Simulation summary

Formula; Space group; Case; measured; Method; Remark; Calculated band gap [eV]
(101)-oriented MgZr4Cu surface; P4/mmm, No. 123; 12.1 Å film; -; HISS; -; 0.0
MgPd5Zn2; I4/mmm; (100) surface, 10.2 Å film; -; HSE06; -; 0.0
(100)-oriented barium trisulfide surface; Aea2, No. 41; 3.4 Å film; BaS3 (P-421m): optical gap = 2.6 eV (give or take 0.1, at room temperature, from a Tauc plot of transmittance, on a polycrystalline film); HISS; -; 2.6
(100)-oriented NbW4Mo surface; C2/m, No. 12; 3.9 Å film; -; HSE06; -; 0.0
wurtz-stannite Ag2CdSnS4; -; -; -; LC-ωPBE; -; 6.4
Ti2Pt2S6TeSe; P1, No. 1; -; -; rVV10; doubtful: the gap is so narrow that the bands may be crossed or inverted; 0.0
BaCaAsP; P3m1; -; -; GW (G0W0@HSE06); -; 1.1
Rb2AgPS4; P-1, No. 2; -; band gap = 2.6 eV (298 K, diffuse reflectance); HSEsol; -; 3.3
(11-20)-oriented CoAg2Al2 surface; R3m, No. 160; 5.6 Å film; -; r²SCAN; -; 0.0
(010)-oriented NiBi3 surface; Pnma, No. 62; 6.1 Å film; bulk NiBi3 (Pnma): band gap = 0 eV (a metal, no gap); PBEsol; -; 0.0
(101)-oriented BaMn2Bi2 surface; I4/mmm, No. 139; 4.3 Å film; -; r²SCAN; not the ground state; 0.0
Cs2ZnSnTe2Se2; C2, No. 5; -; -; HSE06; -; 2.3
La2Ni3Si2; -; (001) film, about 12 Å thick (on the ordered crystal's own axes), with Pt for the outermost Ni; -; optB88-vdW; -; 0.0
(100)-oriented CaCo2P2 surface; P4/nmm, No. 129; 7.7 Å film; -; HISS; -; 0.0
(100)-oriented NbPd surface; C2/m, No. 12; 9.1 Å film; -; HSE06; -; 0.0
delta-GaSe; P63mc; sheet, 2 layers; GaSe (P63mc): band gap = 2.3 eV (film, 3 layers, 77 K, scanning tunnelling spectroscopy); PBEsol+D3(BJ); -; 1.6
Mn2Au3Al; P4mm; (110) surface, 9.5 Å film; -; MS-PBEl; -; 0.0
Cu2Al2S3Te; C2, No. 5; -; -; HSE06; -; 2.5
bismuth diselenide; P-1, No. 2; -; -; r2SCANh; -; 1.2
SnNi2SeS2; C2/m, No. 12; -; -; PBEsol; -; 0.0
(10-11)-oriented Li2BaCd2Ge2 surface; R-3m, No. 166; 7.8 Å film; -; r²SCAN; doubtful: the gap is so narrow that the bands may be crossed or inverted; 0.1
CsBiSTe; R3m, No. 160; -; -; LDA; -; 1.1
TiV2Mo; Fm-3m; -; -; PBEsol; -; 0.0
Fe6Co2N; -; (101) surface slab, about 8 Å thick (on the ordered crystal's own axes), with Cu for the outermost Co; -; HSE06; -; 0.0
In5Te2SeS2; R-3m, No. 166; -; -; HSE06; -; 0.0
Rb4Cu3AuO8; Cm, No. 8; -; -; evGW0@PBEsol; -; 3.5
Cu3GeO4; Pmn21, No. 31; -; -; PBEsol; -; 0.0
WTiO4; Pmc21, No. 26; -; -; PBEsol; -; 0.0
InGa4N5; P1; -; InGa4N5 (alloy, P63mc): band gap = 2.66 eV (film, 45 nm, band-edge photoluminescence peak); HSE06; -; 2.2
Cr8Ru5; R-3m, No. 166; -; -; HSE06; -; 0.0
Sc4Co2Au; R-3m, No. 166; -; -; HSE06; -; 0.0
(11-20)-oriented AgCuAl4 surface; P3m1, No. 156; 8.5 Å film; -; HISS; -; 0.0